CdHg3ZnTe5 (#8), neutral Hg-site vacancy (VHg) (site 1 of 3), 30-atom supercell, referenced to the pure elements by optB88-vdW (remark: doubtful: it includes the strain energy of another functional's geometry) → formation energy 0.9 eV
Ti2Ni2Sn(1 0 0) slab (#136), 6.7 Å thick layer by r²SCAN → surface energy 2.0 J/m²
Y3Rh4In7 (#2), neutral Y on the Rh site (YRh) (9-fold site), 28-atom supercell, referenced to the pure elements by HSE (remark: doubtful: it includes the strain energy of another functional's geometry) → formation energy 2.2 eV
AgMnO2 (#12), neutral Mn-site vacancy (VMn), calculated in a cell of 36 atoms by PBE0-1/3 (remark: not the ground state) → calculated widest gap near the Fermi level 1.105 eV, calculated gap between filled and empty levels 0.000 eV, net spin moment of the cell 29 μB, largest spin moment on one atom 3.852 μB [experiment: undoped AgMnO2 (C2/m): band gap 1.43 eV (powder, indirect optical transition)]
AgAl6(0 0 1) slab (#139), 13.7 Å thick layer by DFT-LDA → density of states within about 0.2 eV of the Fermi level 0.434 states/eV per atom
Ca2Cu3Ga (P63/mmc), neutral Ga vacancy, 36-atom cell by HISS → density of states within about 0.4 eV of the Fermi level 0.348 states/eV per atom
BaCuBi (#187), Cd substitutional on Cu (CdCu), substitution level 1/8 by GGA-PBEsol → density of states within about 0.4 eV of the Fermi level 0.405 states/eV per atom
Ti4CuGa5(1 1 0) slab (#83), 13.1 Å thick layer by HSE → density of states within about 0.2 eV of the Fermi level 0.419 states/eV per atom
CaNiIn4 (#63) by HISS → calculated band gap 0.0 eV
Pt7In3 (#2), Ni substitutional on Pt (NiPt) (site 1 of 4), substitution level 1/21 by HSE → density of states within about 0.4 eV of the Fermi level 0.400 states/eV per atom
TiNbCN(1 1 0) slab (#12), 7.8 Å thick layer by HSE → work function 3.1 eV
ScRhPt2 (#123) by r2SCAN+SOC → density of states within about 0.4 eV of the Fermi level 0.753 states/eV per atom